β-tin germanium by SevenNet-l3i5 (machine-learned potential) => average volume per atom 19.3 Å³ per atom [observed: Ge (Fd-3m): volume 22.64 Å³/atom (298 K, diffraction)]